Sn3Te2Se (No. 62) | HSE06 hybrid DFT | calculated Eg (direct): 0.55 eV
rutile GeO2, temperature: 300 | r2SCAN+rVV10 | c-axis κ_lat at room temperature from first-principles Boltzmann transport (r²SCAN): 65.02 W/m-K [expt.: GeO2 (P42/mnm): thermal conductivity = 52.9 W/(m K) (film, 1100 nm, along c, 300 K, time-domain thermoreflectance)]
ScFePt2 (P4/mmm) | r2SCAN meta-GGA | density: 13.26 g/cm^3 | signed distance to the hull of all other phases (positive above): 69 meV/atom | cohesion energy: 5.86 eV/atom | electronic DOS g(EF): 0.34 per eV per atom
AgScTe2 (No. 156), temperature: 900, bands: hse06, carriers: electrons, doping: 19 | phonons at Γ and the response to a field (r2SCAN) | static dielectric constant used in AMSET: 19.6 | effective polar phonon energy: 26 meV
HfO2 (No. 136), temperature: 300, grain: 20 | Boltzmann equation in PET-MAD, on a structure that the potential relaxed and DFT didn't | κC/(κP + κC) at room temperature (phonon BTE, ML potential): 0.97 % | 4-phonon scattering normalised by total scattering for heat-transporting modes at room temperature (phonon Boltzmann equation, MLFF): 4.4 % | MLIP-BTE mean free path Λ50 at 50% thermal conductivity accumulation at room temperature: 41.4 nm | lattice thermal conductivity along the a axis at room temperature from the Boltzmann transport equation with a machine learning interatomic potential: 21.95 W/m-K | MLIP-BTE κl ∥ b at room temperature: 21.95 W/m-K | lattice contribution to the c-axis thermal conductivity at room temperature from Boltzmann transport theory with a machine learning potential (MLP): 31.19 W/m-K [expt.: HfO2 (phase not stated): thermal conductivity = 1.14 W/(m K) (298 to 698 K)]
Y3SbTe6 (No. 12) | r2SCAN+rVV10 | density: 5.51 g/cm^3 | signed distance to the hull of all other phases (positive above): 72 meV/atom | cohesion energy: 4.29 eV/atom
Cs4Zn5BeTe8 (No. 23) | r2SCAN meta-GGA | formation energy from the elements: -0.85 eV/atom
CaCu2O4 (No. 88), temperature: 300, grain: 50, mass of: Ca, mass: 200.0 | Boltzmann equation in r2SCAN+U, with Ca's mass set to 200 | off-diagonal fraction of the phonon thermal conductivity at room temperature in an r2SCAN+U BTE calculation with the mass of one atomic species changed: 2.49 % | relative contribution of four-phonon processes to the scattering of heat-carrying modes at room temperature, from the r²SCAN+U Boltzmann transport equation with the atomic mass of one element modified: 3.7 % | Λ50 at room temperature (phonon BTE, r2SCAN+U, mass of one element changed): 134.4 nm | a-axis phonon thermal conductivity κph at room temperature (Boltzmann transport, r2SCAN with Hubbard U, one element's mass artificially changed): 10.01 W/m-K | b-axis κL at room temperature (r2SCAN+U, phonon BTE, one element's mass altered): 10.01 W/m-K | phonon thermal conductivity in the c direction at room temperature from the BTE with r2SCAN+U force constants and an artificial mass for one element: 12.18 W/m-K
Al2BiP (No. 122) | r2SCAN+rVV10 | calculated Eg (direct): 1.15 eV
Bi2OSe2 (No. 129), temperature: 300 | Boltzmann equation in r2SCAN+rVV10 | r2SCAN BTE lattice thermal conductivity at room temperature, averaged over x, y and z: 1.76 W/m-K | average relative linewidth ⟨Γ/ω⟩ at room temperature from the r2SCAN phonon Boltzmann equation: 5.92 % | ratio of coherence conductivity κc to total lattice thermal conductivity κL at room temperature (BTE with the r2SCAN functional): 10.82 %
GeSe (No. 166) | r2SCAN+rVV10 | volume per atom: 24.7 Å^3/atom [expt.: GeSe (Pnma): volume = 22.91 Å³/atom (diffraction)]
Ba2YMgSb3 (P63/mmc) | r2SCAN meta-GGA | volume per atom: 36.1 Å^3/atom